ordered WIrIn₀.₅Ga₀.₅ (No. 115) by r2SCAN => shear modulus 78.7 GPa, Young's modulus 211 GPa
CaAgBi (No. 186) by r2SCAN+rVV10 => bulk modulus 53 GPa
TbDyTe2 (R-3m) by r2SCAN => width of the hyperbolic range of photon energy 0.00 eV, chroma C* 41, lightness L* 62, redness a* 12, yellowness b* 39, least plasma energy over polarisations 5.88 eV
CaIrO3-type Al₂O₃(041) slab (No. 63) by r2SCAN => surface energy 0.6 J/m² [lab value: Al2O3 (phase not stated): mean surface energy 0.905 J/m² (polycrystal)]
Sc₇Ti₄N₁₂ (No. 12), double counting: following, bands: r2scan, kelvin: 600, wavelength: 5000 by r2SCAN+DMFT at 600 K with no U on the anions, paramagnetic, from the conductivity under 0.5 eV => plasma energy of the conductivity under 0.5 eV by DMFT 2.93 eV
Y₃SiSe₂ (No. 71), spin-orbit: if heavy by phonons alone in r2SCAN, at 300 K => phonon-limited resistivity at 300 K 19.39 μΩ cm, mean free path of electrons at 300 K in r2SCAN, with any correction for spin-orbit coupling 11.9 nm
Mn₅Co₆Ge (No. 71) by r2SCAN => largest atomic moment 3.09 μB, magnetisation 1.78 T, size of the spin polarisation at Fermi level 99 %, lead of parallel spins over the best other order 51 meV per magnetic atom
Ca3Fe2O7 (P21), pH: 7 by a Pourbaix diagram (r2SCAN, with tabulated energies of ions and oxides) => driving force to decompose in water at pH 7 and 1.23 V 0.25 eV per atom, share of its atoms other than O and H that dissolve or leave as gas at pH 7 and 1.23 V 60 %, volume of the solids with oxygen that it turns into at pH 7 and 1.23 V, over its own 0.4
ZnWN₂ (No. 160), temperature: 300 by r2SCAN => share of the heat-carrying phonons' scattering that is by four-phonon collisions at 300 K by the Boltzmann equation in r2SCAN 11.0 %, free path beyond which half of the heat is carried at 300 K by the Boltzmann equation in r2SCAN 40.4 nm
MgAlBO₄ (No. 62), temperature: 300 by Boltzmann equation in PET-MAD, on a structure that the potential relaxed and DFT didn't => mean lattice thermal conductivity at 300 K by the Boltzmann equation in a learned potential 18.18 W/(m K), lattice thermal conductivity in its best direction at 300 K by the Boltzmann equation in a learned potential 21.83 W/(m K), lattice thermal conductivity in its worst direction at 300 K by the Boltzmann equation in a learned potential 11.68 W/(m K), ratio of the best direction's lattice thermal conductivity to the worst's at 300 K by the Boltzmann equation in a learned potential 1.87, mean lattice thermal conductivity with one isotope of each element at 300 K by the Boltzmann equation in a learned potential 18.52 W/(m K), mean width of the phonons, as a share of their frequency, at 300 K by the Boltzmann equation in a learned potential 0.99 %
InAl4N5 (Cc) by HSE06 => calculated least direct gap 4.13 eV, calculated band gap with spin-orbit coupling 4.13 eV, density 4.32 g/cm³, energy above competing phases 46 meV/atom [lab value: Al0.8In0.2N (alloy, P63mc): band gap 4.24 eV (film, along c, 300 K, spectroscopic ellipsometry)]
γ'-MoC (P63/mmc) by r2SCAN+rVV10 => ratio of the second-greatest to the greatest of the three principal plasma energies 0.81, share of sunlight that a flat surface absorbs 34 %, transmittance of daylight through a film 10 nm thick 16 %, plasmonic quality −ε1/ε2 at 633 nm 0.24, reflectance at 633 nm 63 %, contrast of the reflectance between polarisations at 633 nm 9 points
ordered GaSiAsTe₀.₅Se₀.₅ (No. 156) by DD-r2SCANH with spin-orbit coupling => excess of the least direct gap over the band gap by DD-r2SCANH 0.65 eV
Cu₅V₂O₈ (No. 81) by r2SCAN+U => calculated band gap 0.0 eV
ordered Mg₀.₂₅Cd₀.₇₅Se (No. 215) by r2SCAN => volume 28 Å³ per atom
CaSb₂S₄ (No. 12) by HSE06 => calculated least direct gap 2.27 eV
CdMnFe₄O₈ (No. 216), temperature: 300, grain: 50 by r2SCAN+U (remark: without scattering by spins) => lattice thermal conductivity in its best direction at 300 K by the Boltzmann equation in r2SCAN+U 10.20 W/(m K), mean lattice thermal conductivity with one isotope of each element at 300 K by the Boltzmann equation in r2SCAN+U 10.32 W/(m K), lattice thermal conductivity along a at 300 K by the Boltzmann equation in r2SCAN+U 10.20 W/(m K), lattice thermal conductivity along b at 300 K by the Boltzmann equation in r2SCAN+U 10.20 W/(m K), lattice thermal conductivity along c at 300 K by the Boltzmann equation in r2SCAN+U 10.20 W/(m K)
Ni3Cu5Zn5Ga2 (P4mm) by r2SCAN (remark: the magnetic order is undecided) => largest atomic moment 0.06 μB, magnetisation 0.01 T, size of the spin polarisation at Fermi level 1 %, lead of parallel spins over the best other order 0.2 meV per magnetic atom
Zn₃As₂Se₆ (No. 217) by r2SCAN => formation energy -0.5 eV per atom
Hg₂In₃ (No. 166) by r2SCAN => ratio of the second-greatest to the greatest of the three principal plasma energies 0.98, share of sunlight that a flat surface absorbs 16 %, transmittance of daylight through a film 10 nm thick 18 %, plasmonic quality −ε1/ε2 at 633 nm 1.22, reflectance at 633 nm 76 %, contrast of the reflectance between polarisations at 633 nm 6 points
Fe₂Ge (No. 189) by r2SCAN => formation energy 0.0 eV per atom
half-Heusler ZrCoBi(110) slab, nonmagnetic calculation by r2SCAN => surface energy 1.6 J/m²
BNSO5F2 (P1) by rev-vdW-DF2 => formation energy -1.5 eV per atom
pyrite-type NiSe2 (Pa-3) by Boltzmann equation in r2SCAN (remark: without scattering by spins) => ratio of the best direction's lattice thermal conductivity to the worst's at 300 K by the Boltzmann equation in r2SCAN 1.00, lattice thermal conductivity in its worst direction at 300 K by the Boltzmann equation in r2SCAN 9.26 W/(m K), mean lattice thermal conductivity in r2SCAN at 300 K 9.3 W/(m K)